Computed values

When the α-SnS(010) surface (8.0 Å film) is calculated with HSE, the conduction band minimum below the vacuum level is 3.86 eV. In the lab, SnS (Pnma) shows an electron affinity of 3.65 eV (single crystal, 300 K, XPS and IPES).
When the wurtzite MgO(10-10) surface [P6₃mc, hexagonal] (14.3 Å film) is calculated with HSE03, the computed electronic band gap is 4.12 eV. As measured, bulk MgO (Fm-3m) has a band gap of 7.8 eV.